| crystal | space group | case | theory | remark | result | expt. |
|---|---|---|---|---|---|---|
| ordered Sc0.5Al0.5N | R-3m, rhombohedral | neutral scandium-site vacancy (V_Sc), under +2% of biaxial strain in the (0001) plane ({111} on the underlying cubic axes), 32-atom cell | LDA | - | calculated widest DOS gap near the Fermi level EF 0.791 eV; calculated E_LUMO − E_HOMO 0.000 eV | - |
| BiSb3S3Te3 | - | neutral sulfur-on-tellurium antisite (S_Te) (site 1 of 3) in a sheet, 20-atom cell | HSE06@PBE | - | calculated widest DOS gap near the Fermi level EF 1.201 eV; calculated E_LUMO − E_HOMO 1.201 eV | - |
| WSSe | Pm, monoclinic | neutral sulfur-site vacancy (V_S) (site 2 of 4), 24-atom cell | B3LYP | - | calculated widest DOS gap near the Fermi level EF 1.568 eV; calculated E_LUMO − E_HOMO 1.568 eV | WSSe (P3m1): optical gap 1.89 eV (film, 1 layer, 4 K, reflectance contrast and photoluminescence) |
| C | Fd-3m, cubic | substitutional silicon impurity (Si_C), 1 in 54 | HSE06@PBE | - | calculated widest DOS gap near the Fermi level EF 4.974 eV; calculated E_LUMO − E_HOMO 4.974 eV | undoped C (diamond, Fd-3m): band gap 5.5 eV |
| Ge3Si3N8 | C2 | neutral N vacancy (site 4 of 4), 28-atom cell | LAK | - | calculated widest DOS gap near the Fermi level EF 1.223 eV; calculated E_LUMO − E_HOMO 0.715 eV | - |
| ordered Cd0.5Zn0.5S0.5Se0.5 | P3m1, trigonal | neutral cadmium-site vacancy (V_Cd) (next to 3 S and 1 Se), 32-atom cell | PBE | - | calculated widest DOS gap near the Fermi level EF 1.007 eV; calculated E_LUMO − E_HOMO 0.000 eV | Cd0.5Zn0.5S0.5Se0.5 (wurtzite, P63mc): band gap 2.43 eV (film, 300 K, optical transmission) |
| ordered In0.75Ga0.125Al0.125N | P3m1, trigonal | - | HSE06+D3(BJ) | - | calculated widest DOS gap near the Fermi level EF 1.570 eV; calculated E_LUMO − E_HOMO 1.570 eV | - |
| AgNa4Cl5 | C2/m, monoclinic | - | HSE06@PBE | - | calculated widest DOS gap near the Fermi level EF 4.288 eV; calculated E_LUMO − E_HOMO 4.288 eV | - |
| Ga3PAs2 | Cm, monoclinic | substitutional sulfur impurity at the arsenic site (S_As) (site 1 of 4), 1 in 8 | PBE+D3(BJ) | - | calculated widest DOS gap near the Fermi level EF 0.450 eV; calculated E_LUMO − E_HOMO 0.000 eV | - |
| TlScS2 | P63/mmc | neutral S vacancy, under +1% of biaxial strain in the (0001) plane, 32-atom cell | PBEsol | doubtful | calculated widest DOS gap near the Fermi level EF 0.423 eV | undoped TlScS2 (P63/mmc): band gap 1.51 eV (optical) |
| In2CuLiSe4 | I-4, tetragonal | neutral selenium-site vacancy (V_Se), 32-atom cell | PBE | - | calculated widest DOS gap near the Fermi level EF 0.641 eV; calculated E_LUMO − E_HOMO 0.641 eV | undoped In2CuLiSe4 (alloy, I-42d): band gap 1.5 eV |
| Ru2BiAsO6 | R3, rhombohedral | - | PBEsol | - | calculated widest DOS gap near the Fermi level EF 0.766 eV; calculated E_LUMO − E_HOMO 0.000 eV | - |